Computed values

PET-OMAD-S (machine-learned potential) predicts that intermetallic Rh2AlZn in P4/mmm has a volume per atom of 13.1 Å^3/atom.
DFT-LDA predicts that NaCl-type cesium fluoride has a volume per atom of 24.7 Å^3/atom. In experiments on it, the volume is 27.11 Å³/atom (diffraction).
r2SCAN+D3(BJ) gives MgO (magnesium oxide) a volume per atom of 9.1 Å^3/atom. Measurements on MgO (Fm-3m) find a volume of 9.35 Å³/atom (300 K, diffraction).
PET-OMAD-S (machine-learned potential) predicts that marcasite-type RuP2 in Pnnm has a volume per atom of 14.3 Å^3/atom. In the lab, it shows a volume of 14.42 Å³/atom (diffraction).
PET-OMat-S (machine-learned potential) gives 4H-Ag in P63/mmc (-4.5% biaxial strain in the (0001) plane) a volume per atom of 16.9 Å^3/atom. As measured, unstrained Ag (P63/mmc) has a volume of 18.04 Å³/atom (diffraction).
DFT (PBE) gives Hf2TaC3 in P-3m1 a volume per atom of 12.0 Å^3/atom.
PBE+D4 predicts that AlBN2 in P3m1 (uniaxially strained by -0.75% along [1-100]) has a volume per atom of 8.2 Å^3/atom.
DFT (PBEsol) gives the tantalum niobium silicide TaNbSi in P3m1 a volume per atom of 17.2 Å^3/atom.
rev-vdW-DF2 gives the cadmium lead sulfide CdPbS2 in P-4m2 a volume per atom of 31.1 Å^3/atom.
DFT (PBEsol) predicts that FeSi-type AlPt has a volume per atom of 14.4 Å^3/atom.
MACE-MPA-0 (machine-learned potential) predicts that TlCl (thallium chloride) in Fm-3m has a volume per atom of 35.0 Å^3/atom. When TlCl (Pm-3m) is measured, the volume is 29.68 Å³/atom (diffraction).
PW91 predicts that the zirconium platinum germanide ZrPtGe in F-43m (uniaxially strained by -1% along [110]) has a volume per atom of 19.9 Å^3/atom. Experimentally, unstrained ZrPtGe (Pnma) has a volume of 16.91 Å³/atom (295 K, diffraction).